DFT results

DFT-HSE06 predicts that Cu2ZnSiS4 (Pmn21) has a calculated band gap of 2.7 eV. Measurements on it find a band gap of 3.04 eV (orthorhombic, wurtzite-derived).
DFT-r2SCAN predicts that CuZr4Ge (P4/mcc) has an incompressibility of 119 GPa.
r2SCAN+rVV10 gives La2NiGa (Amm2) a calculated band gap of 0.0 eV.
DFT-r2SCAN gives Cu3Au-type Pt3V a ΔE_f of -0.5 eV/atom. Experimentally, Pt3V (I4/mmm) has a formation enthalpy of -0.284 eV/atom (direct synthesis calorimetry at 1473 K).
DFT-HSE06 gives delafossite GaAgO2 (R-3m) a calculated lowest direct bandgap of 3.42 eV. As measured, GaAgO2 (Pna21) has a band gap of 2.19 eV (powder).
r2SCAN+DMFT at 600 K with J = 1.2 eV predicts that ScVO3 (Pnma) (j: 1.2, double counting: following, bands: r2scan, kelvin: 600) has a magnetic-ion PDOS normalized to the total DOS at the poorer DMFT gap edge (0 when the gap is absent or determined by a wide band) of 83 %.
DFT-r2SCAN gives CuAl2-type Cr2B an incompressibility of 314 GPa.
DFT-r2SCAN predicts that NbNdCa2O6 (Pc) has a crystal density of 5.12 g/cm³ and an energy relative to competing phases of -4 meV per atom.